Computed values

Formula, Space group, System, Method, Remark, Result, experiment
Sn₂ScTaO₆, P4/mmm, -, DFT-PBEsol, doubtful, reciprocal of the direction-averaged inverse hole effective mass 0.414 m_e, -
GeSi2, Cm, +2% uniaxial strain along [010], r2SCAN+rVV10, -, theoretical lowest direct bandgap 0.688 eV, -
MnV₂O₄, Fd3̄m, -, DFT (LDA), -, magnetization M 0.15 μ_B/atom, saturation moment per atom 0.3 μB (spinel)
TaNbV₃Mn, R3m, +1% (0001) biaxial strain, WC, -, density of states within about 0.2 eV of the Fermi energy 0.518 states/eV per atom, -
CrZrN₂Cl, F222, -, vdW-DF-C09, -, theoretical band gap 0.00 eV, -
GeSb₂Se₄, I4̄m2, P = 6 GPa, DFT (LDA), -, a-axis length 5.470 Å; lattice parameter c 10.70 Å; theoretical density 6.559 g/cc; mean NN distance 2.683 Å; shortest Se–neighbor distance in the first coordination shell 2.611 Å; distance from Se to its farthest first-shell neighbor 2.809 Å, -
W₄Cr, R3̄m, -3% (112̄0) biaxial strain, AM05, -, density of states within about 0.2 eV of the Fermi energy 0.552 states/eV per atom, -
FeCoNi, I4mm, -, MACE-MPA-0 (machine-learned potential), -, bulk modulus B0 173 GPa, "FeCoNi (alloy, Fm-3m): bulk modulus 177 GPa (from single-crystal sound velocities)"
Sn₂GeSi₃N₈, Pm, shear strain of +0.75% between the [010] and [100] directions, DFT-PBE, -, mean NN distance 1.799 Å; shortest N–neighbor distance in the first coordination shell 1.731 Å; distance from N to its farthest first-shell neighbor 2.058 Å, -
MoWS₄, C2/m, -0.5% (100) biaxial strain, GFN1-xTB (tight binding), -, reciprocal of the direction-averaged inverse hole effective mass 1.100 m_e, -
orthorhombic germanium telluride, -, -, DFT (LDA), -, ν_VRH 0.164, GeTe (R3m): Poisson's ratio 0.27 (resonant ultrasound spectroscopy at room temperature)
rhombohedral antimony triiodide, R3̄, -, PBE+D3(BJ), -, a-axis length 7.387 Å; lattice parameter c 20.47 Å; theoretical density 5.175 g/cc; mean NN distance 3.017 Å, "a = 7.48, c = 20.9 Å (diffraction), density 4.92 g/cm³ (290 K)"
InGaSe₃, P6₃/mmc, -, DFT (r2SCAN), -, bulk modulus B0 64 GPa, -
TaW₃, Cmmm, -, DFT-PBE, -, ΔHf -0.06 eV per atom, -
SnSi4C5, I-4m2, +1.5% biaxial strain in the (100) plane, DFT-PBEsol, doubtful, reciprocal of the direction-averaged inverse hole effective mass 0.517 m_e, -
zirconium nitride bromide (ZrNBr), Pmmn, -, PBE+D3(BJ), -, static dielectric constant κ 16.7, -
SnCdS2, P-6m2, -, optB88-vdW, -, atomic volume 31.9 Å^3/atom, -
PtNi₃SiGe₃, Pm, -, optB86b-vdW, -, density of states within about 0.2 eV of the Fermi energy 0.334 states/eV per atom, -
Ga₅N₂As₃, Imm2, P = 12 GPa, PET-MAD-S 1.6 (machine-learned potential), -, atomic volume 15.8 Å^3/atom, -
CaZn2P2, P-3m1, +1% biaxial strain in the (0001) plane, SCAN, -, atomic volume 19.1 Å^3/atom, unstrained CaZn2P2 (P-3m1): volume 19.31 Å³/atom (diffraction)
WVSe₂Te₂, P3m1, with the lattice vectors of WMoSe₂Te₂, DFT (LDA), -, highest spin moment of any atom 0.596 μ_B, -
Ag₅FBr₄, I4/mmm, -, GFN1-xTB (tight binding), -, atomic volume 24.6 Å^3/atom, -
Ti₄CN₃, C2/m, +0.8% axial strain in the [100] direction, PET-MAD-S 1.6 (machine-learned potential), -, atomic volume 9.8 Å^3/atom, -
CdHg₂Te₃, C222, -, MACE-MPA-0 (machine-learned potential), -, ΔHf -0.29 eV per atom, -